DFT results

According to LDA+SOC, CoPt3 (space group Cmmm) has a total magnetic moment per atom of 0.66 μB/atom. In experiments on Co0.25Pt0.75 (Pm-3m), the saturation moment per atom is 0.61 μB. According to PBEsol, UCuAs₂ (space group P4/nmm, #129) (+1.5% biaxial strain in the (001) plane) has a total magnetic moment per atom of 0.52 μB/atom. As measured, UCuAs2 (P4/nmm) has a net moment of 0.318 μB/atom (by magnetic measurements, on a single crystal). According to PBEsol, Rb2NiF4 (space group I4/mmm) (spins parallel) has a total magnetic moment per atom of 0.29 μB/atom. At the v2-sregTM level, NdGeSi (space group Cmcm) shows a total magnetic moment per atom of 1.08 μB/atom. According to PBEsol+SOC, ordered CrGaSe₀.₅S₂.₅ (space group Cm, #8) (spins alternating (001) planes) has a total magnetic moment per atom of 0.00 μB/atom. According to optPBE-vdW, Mg₂MnTeO₆ (space group P1, #1) (spins parallel) has a total magnetic moment per atom of 0.50 μB/atom. At the HSE06 level, CoNi₂Cu₃Al₆ (space group Pm, #6) (+4.5% biaxial strain in the (001) plane, other dimensions held) shows a total magnetic moment per atom of 0.09 μB/atom. At the r2SCAN+SOC level, Hf₂CrMoN₂ (space group Amm2, #38) (remark: doubtful) shows a total magnetic moment per atom of 0.44 μB/atom. According to WC, SrSc₂FeO₆ (space group R-3, #148) has a total magnetic moment per atom of 0.20 μB/atom. At the rev-vdW-DF2 level, VMo₂PtS₈ (space group P2/m, #10) shows a total magnetic moment per atom of 0.09 μB/atom. According to LDA (VWN), Eu2AuGe (space group Fm-3m) (+1.5% shear strain between [001] and [110]) has a total magnetic moment per atom of 3.37 μB/atom. At the OFR2 level, WMn2AlB4 (space group Pmmm) (on the lattice of CrMn2AlB4) shows a total magnetic moment per atom of 0.24 μB/atom. According to PBEsol, Fe₃N₈ (space group R-3m, #166) (spins parallel) has a total magnetic moment per atom of 0.31 μB/atom. According to PBEsol, Co₉Cu₅ (space group Amm2, #38) (+1.2% biaxial strain in the (001) plane) has a total magnetic moment per atom of 1.02 μB/atom. According to r2SCAN+D4, C6H8Cl6Cu2N4 (space group P-1) (-0.8% biaxial strain in the (001) plane) (remark: not the ground state) has a total magnetic moment per atom of 0.08 μB/atom. At the HISS level, Np2Se5 (space group P42/nmc) (remark: doubtful: the k-mesh, or the interpolation on it, may be too coarse) shows a total magnetic moment per atom of 1.14 μB/atom.